DFT results

DFT (r2SCAN) gives Sc₂AuAl in No. 123 a theoretical band gap with spin-orbit coupling of 0.00 eV.
r2SCAN+rVV10 gives C30H32N2 in P-1 a bulk modulus of 11 GPa.
DFT (r2SCAN) predicts that Nb₂MnAl₃ in No. 194 has a states at the Fermi level of 0.51 per eV per atom.
DFT (r2SCAN) gives Mg₁₄CrAl in No. 38 a mean Bader charge (Cr) of -3.14 e and a mean Bader charge (Al) of -3.41 e.
hybrid DFT (HSE06) gives CaNiRuO₆ in No. 5 a sizes of the largest moments within atomic spheres (Ru) of 1.01 μB and a sizes of the largest moments within atomic spheres (O) of 0.16 μB.
DFT (r2SCAN) predicts that CsRbRuO₄ in No. 11 has a nearest neighbours (Ru–O) of 1.76 Å, a nearest neighbours (Rb–O) of 2.84 Å and a nearest neighbours (Cs–O) of 3.15 Å.
DFT (r2SCAN) gives YAuZn₂ in No. 63 a states at the Fermi level of 0.59 per eV per atom.
DFT (r2SCAN) gives K2H2P2O6·2H2O in P21/c a shear modulus of 14.2 GPa, a Young's modulus of 36.8 GPa, a Poisson ratio of 0.29, a density of 2.16 g/cm³, a hydrostatic bulk modulus of 28.7 GPa and a universal anisotropy index of 0.46.
r2SCAN+rVV10 shifted to the HSE06 gap gives C₁₄H₁₁Cl₂N in No. 4 a refractive index at long wavelengths of 1.93, an electronic permittivity of 3.74, a refractive index at 589 nm of 2.08, a birefringence at long wavelengths of 0.069, a birefringence at 589 nm of 0.174 and a Abbe number of 6.3.
r2SCAN+U gives Mg₁₄FeVO₁₆ in No. 123 a bulk over shear modulus of 1.35, a longitudinal sound speed of 9.32 km/s, a transverse sound speed of 5.69 km/s, a mean sound speed of 6.29 km/s, a Debye temperature of 886 K and a minimum lattice thermal conductivity of 2.6 W/(m K).
DFT (r2SCAN) predicts that VNiZn in No. 59 has an elastic constant (C44) of 95.6 GPa, an elastic constant (C55) of 79.3 GPa and an elastic constant (C66) of 91.5 GPa.
DFT (r2SCAN) predicts that Cs₂Pa(BO₃)₂ in No. 166 has an energy above hull of 8 meV/atom, a cohesive energy of 6.18 eV/atom, a density of 5.44 g/cm³ and a formation energy with spin-orbit coupling of -2.804 eV/atom.
DFT (r2SCAN) gives Ni₅CuSi₃ in No. 193 a states at the Fermi level of 0.39 per eV per atom.
DFT (r2SCAN) predicts that SrPmAl3O7 in Cmm2 has an electron mass (along b) of 0.48 m_e, an electron mass (along a) of 0.48 m_e and an electron mass (along c) of 0.52 m_e.
r2SCAN+rVV10 predicts that SrAuScTe3 in P21/m has a quadrupole coupling size (Sc) of 5.61 MHz and a highest NQR line (Sc) of 1.13 MHz.
DFT (r2SCAN) gives Zr₃IrPt₂Al₃ in No. 189 an electrons per atom (filled shells, Al 3p) of 2.3 and a band centre from the Fermi level (filled shells, Al 3p) of -3.43 eV.
r2SCAN shifted to the HSE06 gap gives CaPdF₄ in No. 14 an onset of direct absorption at 1 per μm of 3.92 eV, a theoretical onset above band gap of 0.03 eV, an onset of direct absorption at 10 per μm of 4.01 eV, a direct absorption at 589 nm of 0.00 per μm and an efficiency of an ideal solar cell 0.5 μm thick by direct absorption of 0.1 %.
DFT (r2SCAN) gives YHf₄Ir₅ in No. 123 a permittivity at 633 nm (ε1) of -1.7 and a permittivity at 633 nm (ε2) of 10.
DFT (r2SCAN) gives CuCr4S8 in F-43m a nearest neighbours (Cu–S) of 2.24 Å and a nearest neighbours (Cr–S) of 2.33 Å.
r2SCAN+rVV10 gives Cs3Hf2P5S18 in Cc a volume of 28 Å³ per atom. As measured, it has a volume of 27.99 Å³/atom (180 K, diffraction).
DFT (r2SCAN) predicts that MgRh₂PtB in No. 123 has a volume of 14 Å³ per atom.
DFT (r2SCAN) predicts that A15 Ti₃Ir has a nearest neighbours (Ti–Ti) of 2.50 Å and a nearest neighbours (Ti–Ir) of 2.80 Å.
DFT (r2SCAN) gives La2ScMg in P4mm a plasma frequency of 2.95 eV, a rms Fermi velocity of 3.31 ×10⁵ m/s, a resistivity times mean free path of 19.7 ×10⁻¹⁶ Ω m², a lowest plasma frequency of 1.37 eV, a highest plasma frequency of 3.48 eV and a resistivity times mean free path along best axis of 14.3 ×10⁻¹⁶ Ω m².
r2SCAN+rVV10 predicts that C₁₀H₈Cl₂Fe in No. 15 has a shear modulus of 8.1 GPa, a Young's modulus of 20.3 GPa, a Poisson ratio of 0.26, a density of 1.94 g/cm³, a hydrostatic bulk modulus of 14.0 GPa and a universal anisotropy index of 1.2.